First-principles data

rutile hafnium(IV) oxide, temperature: 300 by DFT (r2SCAN) -> c-axis κ$_{lat}$ at room temperature from first-principles Boltzmann transport (r²SCAN) 34.47 W/(m·K) [observed: HfO2 (monoclinic, P21/c): thermal conductivity = 1.14 W/(m K)]
Cs$_2$ZnTe$_2$ (space group No. 72), temperature: 300 by DFT (r2SCAN) -> c-axis κ$_{lat}$ at room temperature from first-principles Boltzmann transport (r²SCAN) 1.22 W/(m·K)
Cs3SrSiS4I (space group P21/c), temperature: 300 by DFT (r2SCAN) -> c-axis κ$_{lat}$ at room temperature from first-principles Boltzmann transport (r²SCAN) 0.30 W/(m·K)
Na$_2$CaCrRe$_2$B$_6$P$_{12}$ (space group No. 8), temperature: 300 by DFT (r2SCAN) -> c-axis κ$_{lat}$ at room temperature from first-principles Boltzmann transport (r²SCAN) 5.00 W/(m·K)
WSeS (space group P-6m2), temperature: 300 by r²SCAN+rVV10 -> c-axis κ$_{lat}$ at room temperature from first-principles Boltzmann transport (r²SCAN) 1.56 W/(m·K)
Ba7Cd2Zn4Hf4O21 (space group I-4m2), temperature: 300 by DFT (r2SCAN) -> c-axis κ$_{lat}$ at room temperature from first-principles Boltzmann transport (r²SCAN) 1.41 W/(m·K)
cinnabar-type mercury(II) selenide, temperature: 300 by r²SCAN+rVV10 -> c-axis κ$_{lat}$ at room temperature from first-principles Boltzmann transport (r²SCAN) 0.78 W/(m·K) [observed: HgSe (F-43m): thermal conductivity = 1 W/(m K) (300 K)]
LiHfZrRh$_2$CuSn$_2$ (space group No. 160), temperature: 300 by r²SCAN+rVV10 -> c-axis κ$_{lat}$ at room temperature from first-principles Boltzmann transport (r²SCAN) 2.17 W/(m·K)
TaNiGa (space group No. 216), temperature: 300 by DFT (r2SCAN) -> c-axis κ$_{lat}$ at room temperature from first-principles Boltzmann transport (r²SCAN) 27.50 W/(m·K)
ZnBeS2 (space group P-4m2), temperature: 300, grain: 20 by DFT (r2SCAN) -> c-axis κ$_{lat}$ at room temperature from first-principles Boltzmann transport (r²SCAN) 16.55 W/(m·K)
scandium orthoborate (ScBO$_3$) (space group No. 155), temperature: 300 by DFT (r2SCAN) -> c-axis κ$_{lat}$ at room temperature from first-principles Boltzmann transport (r²SCAN) 12.12 W/(m·K) [observed: ScBO3 (R-3c): thermal conductivity = 23 W/(m K) (along c, 300 K, absolute steady-state longitudinal heat flow)]
PtSnO$_4$ (space group No. 12), temperature: 300 by DFT (r2SCAN) -> c-axis κ$_{lat}$ at room temperature from first-principles Boltzmann transport (r²SCAN) 21.23 W/(m·K)